Computed values

Compound, Space group, Case, Method, Remark, Result, measured
CaLaAgSe3, P21/m, -, hybrid DFT (HSE06), -, calculated band gap 1.66 eV, -
MgPd5Ag2, I4/mmm, -, r²SCAN+rVV10, -, volume 15.4 Å³ per atom, -
Hf4SnS9Se, P3m1, -, SCAN, -, hole mass (harmonic mean over directions) 0.320 m_e, -
magnesium hexafluorotitanate, P-31c, -1.5% uniaxial strain along [0001], hybrid DFT (HSE06), -, "calculated smallest direct gap 7.043 eV; energy relative to the unstrained cell 1.243 meV/atom; uniaxial stress, positive in tension -1.517 GPa", -
NaCuIn2Se2Te2, C2, -, hybrid DFT (HSE06), -, calculated band gap 1.21 eV, -
nickel germanide, F-43m, -, DFT (PBEsol), -, volume 18.0 Å³ per atom, NiGe (Pnma): volume = 13.40 Å³/atom (diffraction)
MgHg2ZnTe4, P-4m2, -, DFT (PBEsol), -, lowest optical phonon at the zone centre (negative if imaginary) 23.18 cm⁻¹, -
Nb7Pt, R-3m, -, DFT (PBEsol), -, density of states within about 0.4 eV of the Fermi level 0.816 states/eV per atom; shear modulus (Hill average) 72.60 GPa; Young's modulus (Hill average) 194.4 GPa; elastic constant C11 294.8 GPa; elastic constant C12 150.2 GPa; elastic constant C13 154.7 GPa, -
Sc6Cu2ZnAg3, I4mm, -, hybrid DFT (HSE06), -, formation energy -0.30 eV per atom, -
Sc4FeSeS2, P2/m, -, DFT (r2SCAN), -, density of states within about 0.2 eV of the Fermi level 0.160 states/eV per atom; shear modulus (Hill average) 55.63 GPa; Young's modulus (Hill average) 137.5 GPa; Poisson's ratio (Hill average) 0.236; longitudinal speed of sound in a polycrystal 6.201 km/s; transverse speed of sound in a polycrystal 3.646 km/s, -
Ce2Ru2Al2C, C2/m, -1% uniaxial strain along [100], DFT (PBEsol), -, lattice constant a 10.66 Å; lattice constant b 4.261 Å; lattice constant c 7.064 Å; density 7.165 g/cm³; mean distance to the nearest neighbour 2.275 Å; shortest distance from Al to its first shell of neighbours 2.459 Å, -
Rb3ReO4, Imm2, +1.2% uniaxial strain along [001], DFT (PBEsol), -, onset of strong absorption (10 per μm) 2.789 eV; reflectance at 589 nm 12.21 %; refractive index at 589 nm 2.037; extinction coefficient at 589 nm 0.242; refractive index at 193 nm 1.468; extinction coefficient at 193 nm 0.625, -
Ti2Fe3Al, P4/mmm, +3% uniaxial strain along [001], DFT (r2SCAN), -, mean transverse strain -0.636 %, -
Sc2AsSb, Fd-3m, -, DFT (r2SCAN), -, formation energy -1.35 eV per atom, -
tungsten disulphide, R-3m, -, r²SCAN+D3(BJ), -, density of states within about 0.2 eV of the Fermi level 0.373 states/eV per atom; mean Fermi velocity 4.893 10⁵ m/s, -
Nb3Cr, Immm, -, DFT (r2SCAN), -, calculated band gap 0.00 eV, -
Ti2Ru3IrCo2, Pmm2, -, DFT (r2SCAN), -, density 10.88 g/cm³; mean distance to the nearest neighbour 2.616 Å; lattice constant a 3.762 Å; lattice constant b 3.879 Å; lattice constant c 7.418 Å; mean distance from the Ti site to its 12 nearest neighbours 2.676 Å, -
titanite-type CaGe2O5, C2/c, -, vdW-DF-cx, -, calculated smallest direct gap 2.719 eV, -
YSc2GaN4, Pmmm, -, DFT (r2SCAN), -, formation energy -1.58 eV per atom, -
Mg2Y3Al, P-3m1, -, DFT (PBEsol), -, volume 25.0 Å³ per atom, -
YI3O9, P21/c, -, LDA+U, -, calculated smallest direct gap 3.059 eV, -
cubic hafnium(IV) nitride, -, +1.2% uniaxial strain along [111], vdW-DF-cx, -, calculated band gap 0.91 eV, "unstrained Hf3N4 (cubic (c-Hf3N4), I-43d): band gap = 1.8 eV"
Ba3Ga3Si2SbO14, P321, -, TM, -, electron effective mass 0.42 electron masses, -
C8H6N2O2Te4, P-1, at 1.5 GPa, HSE06+D3(BJ), doubtful, calculated band gap 0.38 eV, -
SiCl3, R-3, -1.6% biaxial strain in the (0001) plane, r²SCAN+rVV10, -, electron effective mass 1.62 electron masses, -
Mn2Ir, C2/m, at 9 GPa, MACE-MPA-0 (machine-learned potential), -, volume 11.8 Å³ per atom, -
ScNiAl2, Cmcm, -, DFT (r2SCAN), -, volume 15.8 Å³ per atom, -
Cs3AgH4, Imm2, -, hybrid DFT (HSE06), doubtful, electron effective mass 0.81 electron masses, -
HgSe2, Fm-3m, on the lattice of ZnSe2, hybrid DFT (HSE06), -, density of states within about 0.2 eV of the Fermi level 0.535 states/eV per atom; mean Fermi velocity 9.079 10⁵ m/s, -
Mg4IrCu3, P4/mmm, -, DFT (PBEsol), -, density of states within about 0.2 eV of the Fermi level 0.397 states/eV per atom, -
Sc8Fe3RuPd4, I4/mmm, +0.5% uniaxial strain along [001], DFT (r2SCAN), -, lattice constant a 6.421 Å; lattice constant c 12.86 Å; density 6.601 g/cm³; mean distance to the nearest neighbour 2.742 Å; shortest distance from Pd to its first shell of neighbours 2.834 Å; longest distance from Pd to its first shell of neighbours 3.221 Å, -
Rh5Al3, Cmmm, +2% biaxial strain in the (010) plane, BLYP, -, density of states within about 0.2 eV of the Fermi level 0.651 states/eV per atom, -